Task: estimate the PET-OMat-S (machine-learned potential) result for cubic Mn6InGaC2 in Fm-3m, cubic (under uniaxial strain of +1% in the [001] direction).
Answer: volume per atom 11.6 Å³/atom

Q: What does DFT-r2SCAN give for Zn2SeTe in Pmmn?
A: The formation energy is -0.36 eV/atom.

Task: estimate the MVS result for trigonal Ta2VPd9 in P-3m1, trigonal.
Answer: magnetic moment per atom 0.27 μB/atom

Q: What does r2SCAN+SOC give for trigonal Nb4W5 in P-3m1, trigonal?
A: The volume per atom is 16.7 Å³/atom.

Task: estimate the DFT-r2SCAN result for trigonal TiVN in P3m1, trigonal.
Answer: formation energy -1.26 eV/atom

Q: What does PET-OMat-S (machine-learned potential) give for monoclinic FePtNi4 in P2/m, monoclinic?
A: The volume per atom is 11.8 Å³/atom.

Task: estimate the PBEsol+DMFT result for hexagonal Ta3Nb2CN4 in P-6m2, hexagonal.
Answer: maximum dynamically screened moment of a d shell in the paramagnetic state 0.072 μB, largest unscreened (instantaneous) d-shell local moment 1.624 μB and quasiparticle mass enhancement 1.058

Task: estimate the rev-vdW-DF2 result for tetragonal LaPdGe2Si in I4mm, tetragonal.
Answer: mean density of states in a window of roughly ±0.2 eV centred on EF 0.270 states/eV per atom

Q: What does mBJ give for monoclinic ordered Sn0.5Ge0.5Se2 in C2/m, monoclinic (biaxially strained by -1.5% in the (100) plane)?
A: The theoretical Eg^dir is 0.871 eV.

Q: What does r2SCAN+rVV10 give for monoclinic GaSc3Se3Te3 in Pm, monoclinic (remark: without LO-TO splitting)?
A: The highest optical phonon frequency at Γ is 286 cm^-1.

Task: estimate the PET-OMAD-S (machine-learned potential) result for TiRu2Ge in Fm-3m.
Answer: longitudinal sound velocity vl (polycrystalline) 6.327 km/s, aggregate shear-wave velocity VS 3.581 km/s and Debye temperature ΘD from the average sound velocity 497.3 K
When it is measured, the Debye temperature is 487 K (polycrystal, calorimetric, low-temperature heat capacity).

Task: estimate the DFT-r2SCAN result for orthorhombic NbMoCuAl5 in Pmm2, orthorhombic.
Answer: volume per atom 14.9 Å³/atom